DFT results

We ran r²SCAN on AgCu₄Ti in F4̄3m and found that its V/N is 13.2 Å³/atom.
When Cs₂F₆InLi in Fm3̄m is calculated with r²SCAN, the V/N is 16.4 Å³/atom.
We ran r²SCAN+rVV10 on LiPo₃YZn in Cmc2₁ and found that its V/N is 32.6 Å³/atom.
When GaMgPt₂ in P4/mmm is calculated with r²SCAN, the V/N is 15.1 Å³/atom.
We ran r²SCAN+rVV10 on F₈InNa₂Rh in P1̄ and found that its V/N is 13.3 Å³/atom.
We ran r²SCAN+rVV10 on Ge₂I₅K in I4/mcm and found that its V/N is 36.5 Å³/atom.
When GeIrLiNi in F4̄3m is calculated with r²SCAN, the V/N is 12.0 Å³/atom.
When Ba4PtS3 in Pm-3m is calculated with r²SCAN, the V/N is 33.0 Å³/atom.
We ran HSE06 on Ag₃PS₄ in Pmn2₁ and found that its V/N is 22.0 Å³/atom. Experimentally, it has a volume of 21.32 Å³/atom (diffraction).
When BiCdPt₂ in P6̄m2 is calculated with r²SCAN, the V/N is 21.4 Å³/atom.
We ran r²SCAN+rVV10 on ordered BiI₀.₇₅Br₀.₂₅ in Cm and found that its V/N is 39.5 Å³/atom.
We ran PBE on BaCu₂Ge₂ in I4/mmm and found that its V/N is 20.5 Å³/atom.
We ran r²SCAN on langbeinite-type Mg₂O₁₂Rb₂W₃ and found that its V/N is 16.7 Å³/atom. In experiments on it, the volume is 16.42 Å³/atom (296 K, diffraction).
When CN₂TaZr₂ in P3̄m1 is calculated with r²SCAN, the V/N is 11.8 Å³/atom.
When O₁₂WY₆ in R3̄ is calculated with r²SCAN+rVV10, the V/N is 13.4 Å³/atom. Measurements on O12WY6 (R-3) find a volume of 13.45 Å³/atom (diffraction).
When AuBrF₈Rb₂ in Immm is calculated with r²SCAN+rVV10, the V/N is 16.4 Å³/atom.